| compound | symmetry | system | method | result | experiment |
|---|---|---|---|---|---|
| CaPb3Te4 | Pm-3m, no. 221 | temperature: 300, doping: 20 | a constant relaxation time in r2SCAN with spin-orbit coupling | Seebeck coefficient with 10²⁰ electrons per cm³ at 300 K from the bands alone -34 μV/K; Seebeck coefficient with 10²⁰ holes per cm³ at 300 K from the bands alone 124 μV/K | - |
| Sc4TiN5 (110) | I4/mmm, no. 139 | - | r2SCAN | work function 2.61 eV | - |
| Cs2Ag2ZrTe4 (010) | C222, no. 21 | - | r2SCAN+rVV10 | surface energy 0.32 J/m² | - |
| alpha-PbO2-type stannic oxide | - | Ru-on-Sn substitution | the study of a defect (r2SCAN, against HSE06's band edges) | defect's formation energy in mid-gap, under the growth that favours it -0.14 eV | - |
| CuGa3As2Se2 | P-4m2 | - | r2SCAN+rVV10 | net moment 0.00 μB per atom | - |
| Mn2TaSe6 | R-3, no. 148 | - | r2SCAN+rVV10 | volume 22.1 Å³ per atom | - |
| V2GaN | P63/mmc, no. 194 | - | r2SCAN | largest atomic moment 0.81 μB; magnetisation 0.00 T; size of the spin polarisation at Fermi level 0.00 %; lead of parallel spins over the best other order -10 meV per magnetic atom | - |
| ferroelectric orthorhombic zirconium dioxide | - | - | r2SCAN+rVV10 | energy of formation -3.79 eV per atom | ZrO2 (phase not stated): formation enthalpy -1097 kJ/mol (298 K) |
| Sr2Ta5O9 | P4/mmm | (001) surface | r2SCAN | surface energy 1.22 J/m² | - |
| zinc tungstate (ZnWO4) | P2/c, no. 13 | - | r2SCANh | energy of formation -2.13 eV per atom | formation enthalpy -1230.9 kJ/mol (monoclinic, 298 K) |
| CuPS | Pnma | - | r2SCAN | volume 17.3 Å³ per atom | - |
| Ru3Si | P4/mmm, no. 123 | isolated Nb impurity | r2SCAN | heat of solution of Nb -1.75 eV; heat of solution of Nb at saturation -0.64 eV; change of volume by one atom of Nb 3.5 Å³ | - |
| BiHg4Se2Cl5 | P21/c, no. 14 | - | r2SCAN+rVV10 | computed band gap 2.56 eV | band gap 2.53 eV (powder, diffuse reflectance) |
| TaNb3C4 | Cmmm | (201) surface, slab: large | r2SCAN | adsorption energy of H by r2SCAN 0.04 eV; adsorption energy of Cl by r2SCAN -1.47 eV; adsorption energy of H less that of Cl by r2SCAN 1.51 eV | - |
| Ag32HfZr7Se32 | I-42m, no. 121 | - | HSEsol | energy of formation -0.59 eV per atom | - |
| HgZn4Se4S | Imm2 | - | DD-RSH-CAM with spin-orbit coupling | computed excess of the least direct gap over the band gap by DD-RSH-CAM 0.00 eV | - |